HSE06 run on francium sodium cadmium fluoride (Fr2NaCdF6) in No. 225 finished: theoretical VBM–CBM gap = 0.49 eV
HSE06 run on KPbFeOF6 in P21/m finished: theoretical VBM–CBM gap = 4.14 eV
HSE06 run on Y7OsBr12 in R-3 finished: theoretical VBM–CBM gap = 0.14 eV
GW (G₀W₀@r2SCAN) run on MgCu2SiSeS3 in No. 8 finished: theoretical VBM–CBM gap = 2.86 eV
G₀W₀@HSE06 run on cubic RuSe2, r2SCAN-optimized structure finished: theoretical VBM–CBM gap = 1.06 eV; vs experimental value: optical gap 1.0 eV (pyrite, polycrystal)
GW (G₀W₀@r2SCAN) run on Cu2GaAlSe4 in I-4 finished: theoretical VBM–CBM gap = 1.86 eV; vs experimental value: CuAl0.5Ga0.5Se2 (alloy): band gap 2.21 eV (single crystal, 10 K, from A exciton series, wavelength-modulated reflectivity)
GW (G₀W₀@HSE06) run on CuGa2AsSe2 in I-4m2 finished: theoretical VBM–CBM gap = 1.18 eV
HSE06 run on CsV2Cl8 in C2/m finished: theoretical VBM–CBM gap = 0.23 eV
r2SCAN+DMFT on the frontier bands at 600 K, paramagnetic run on α-MnS in No. 225, r2SCAN-optimized structure finished: theoretical VBM–CBM gap = 2.60 eV
HSE06 run on potassium silver chromium bromide (KAgCrBr6) in No. 149 finished: theoretical VBM–CBM gap = 0.23 eV
HSE06 run on cesium gold chloride (Cs8Au3Cl4) in No. 12 finished: theoretical VBM–CBM gap = 0.30 eV
G₀W₀@r2SCAN run on rubidium copper zirconium sulfide (RbCuZrS3) in No. 63, r2SCAN-optimized structure finished: theoretical VBM–CBM gap = 1.72 eV; vs experimental value: band gap 1.44 eV (diffuse reflectance)
GW (G₀W₀@r2SCAN) run on Cu2ZrSe2S in C2/m finished: theoretical VBM–CBM gap = 1.26 eV
rev-vdW-DF2 run on ThOTe in No. 129 finished: theoretical VBM–CBM gap = 0.26 eV; vs experimental value: optical gap 1.45 eV (at an unstated temperature, by optical absorption, on a single crystal)
GW (G₀W₀@r2SCAN) run on marcasite-type RuTe2 finished: theoretical VBM–CBM gap = 0.82 eV; vs experimental value: RuTe2 (phase not stated): band gap 0.25 eV (thermal gap)
HSE06 run on CaMnSbO6 in P-31c finished: theoretical VBM–CBM gap = 0.44 eV
GW (G₀W₀@r2SCAN) run on Cu2SiO3 in No. 44 finished: theoretical VBM–CBM gap = 2.39 eV
GW (G₀W₀@r2SCAN) run on Cu2B2Se3S in No. 5 finished: theoretical VBM–CBM gap = 2.51 eV
r2SCAN+rVV10 run on potassium yttrium plutonium selenide (K2YPuSe4) in No. 10 finished: theoretical VBM–CBM gap = 0.74 eV
HSE06 run on Ca3NS in No. 15 finished: theoretical VBM–CBM gap = 0.85 eV
HSE06 run on LaRh4O8 in R-3m finished: theoretical VBM–CBM gap = 0.32 eV
GW (G₀W₀@HSE06) run on magnesium copper arsenide (MgCuAs) in No. 129 finished: theoretical VBM–CBM gap = 0.43 eV
G₀W₀@r2SCAN run on CuLaOSe in No. 129, r2SCAN-optimized structure finished: theoretical VBM–CBM gap = 2.82 eV; vs experimental value: band gap 2.8 eV (ZrCuSiAs type)
HSE06 run on rubidium lithium cerium sulfide (Rb4LiCe3S8) in No. 166 finished: theoretical VBM–CBM gap = 1.14 eV